Calculated properties

According to LDA, Cu2CdPbS2Te2 (Fmm2, No. 42) (pressure: 2 GPa) has a frequency of the lowest Γ-point optical mode (negative values denote imaginary frequencies) of 41.63 cm⁻¹.

At the LDA level, quaternary Heusler VFeCoSi shows a net spin moment of 0.46 μB/atom. In the lab, VFeCoSi (alloy, Fm-3m) shows a saturation moment per atom of 0.525 μB (film, 10 K, saturation magnetisation).

According to LDA, YHBrI (R3m, No. 160) has a bulk modulus B of 34 GPa.

At the r²SCAN+rVV10 level, W2V2CN3 (Cmmm, No. 65) shows a N(E) within ~0.2 eV of EF of 0.693 states/eV per atom.